formula; symmetry; measured; functional; volume [Å³ per atom]
CsNiRhTe2; I-4m2; -; PBE; 28
Sn₃(P₂S₆)S; R3; -; r2SCAN+rVV10; 25
CmPt; Pm-3m; -; r2SCAN; 22
TlCuAu₂S₂; Cmce; -; HSE06; 29
Cu₂HfBr₆; R3̄; -; r2SCAN+rVV10; 26
RbScS2; R-3m; volume 23.98 Å³/atom (293 K, diffraction); PBE; 25
lead monoselenide; P4/nmm; PbSe (Fm-3m): volume 28.45 Å³/atom (120 K, diffraction); r2SCAN; 30
K4BaF6; C2/m; -; HSE06; 22